Sn<sub>4</sub>S<sub>2</sub>TeSe (Pm), at 3 GPa; LDA (remark: doubtful: the gap is so narrow that the bands may be crossed or inverted); theoretical minimum vertical band gap 0.474 eV
Li2TaNbO6 (R-3); PET-OMAD-S (machine-learned potential); mean atomic volume 11 Å3/atom
Al<sub>6</sub>GaYN<sub>8</sub> (C2/m); PBE; theoretical energy band gap 2.8 eV
4H-SiC, at 8 GPa; GW (G0W0@PBE); theoretical minimum vertical band gap 4.361 eV; vs observed: SiC (3C, F-43m) at ambient pressure: smallest direct gap 6.0 eV (298 K)
TiNi6Ge3Si3 (P-6m2); PET-OMat-S (machine-learned potential); E<sub>form</sub> -0.4 eV/atom
CrHf<sub>3</sub>N<sub>4</sub> (C2/m); PBEsol (remark: doubtful); E<sub>form</sub> -1.5 eV/atom
HgS (P63mc), +1.5% biaxial strain in the (0001) plane; PBEsol+D3(BJ); mean atomic volume 25 Å3/atom; vs observed: unstrained HgS (F-43m): volume 25.05 Å³/atom (diffraction)
VMoCo<sub>2</sub>P<sub>4</sub> (P-6m2), uniaxially strained by +3% along [0001]; LDA; a 3.202 Å; unit cell dimension c 11.24 Å; crystallographic density D<sub>x</sub> 6.466 g/cm³; mean NN distance 2.274 Å; minimum first-shell distance around Mo 2.452 Å; longest Mo–neighbour distance in the first coordination sphere 2.817 Å